Computed values

DFT (PBEsol) predicts that dyscrasite (Ag3Sb) (space group Pmm2, no. 25) has a volume of 18.8 Å³/atom. Experimentally, it has a volume of 18.69 Å³/atom (diffraction).
Stillinger-Weber (force field) predicts that monoclinic CdHg2Se3 (space group Cm, no. 8) has a volume of 28.0 Å³/atom.
DFT-LDA predicts that Sc4InN5 (space group Immm) has a volume of 11.2 Å³/atom.
PW91 predicts that L10 PdZn (space group P4/mmm) (+1% uniaxial strain along [100]) has a volume of 14.3 Å³/atom. In experiments on unstrained PdZn (P4/mmm), the volume is 14.06 Å³/atom (diffraction).
DFT (PBEsol) gives rhombohedral Al2GaInO6 (space group R3, no. 146) (external pressure of 4 GPa) a volume of 9.6 Å³/atom.
EAM (force field) predicts that hexagonal AgCo (space group P-6m2, no. 187) (-2.4% strain applied along the [11-20] axis) has a volume of 14.2 Å³/atom.
PET-MAD-S 1.6 (machine-learned potential) predicts that Cu2Cd2N (space group P4/mmm) (at 6 GPa) has a volume of 14.1 Å³/atom.
PBE+D3(BJ) predicts that rhombohedral AlGaIn2O6 (space group R3, no. 146) (-1.5% equibiaxial strain in (0001)) has a volume of 10.9 Å³/atom.
PBE+SOC predicts that NaCl-type HgTe has a volume of 27.7 Å³/atom. Measurements on HgTe (F-43m) find a volume of 34.01 Å³/atom (diffraction).
r2SCAN+SOC predicts that tetragonal Al6CuPt2 (space group I4/mmm, no. 139) (+1.5% equibiaxial strain in (001)) has a volume of 16.9 Å³/atom.
PET-OMat-S+D3(BJ) (machine-learned potential) predicts that Zn3SSeTe (space group P3m1) has a volume of 23.4 Å³/atom.
Stillinger-Weber (force field) predicts that monoclinic Hg4Se3Te3Zn2 (space group Pm, no. 6) (+3% equibiaxial strain in (100)) has a volume of 29.7 Å³/atom.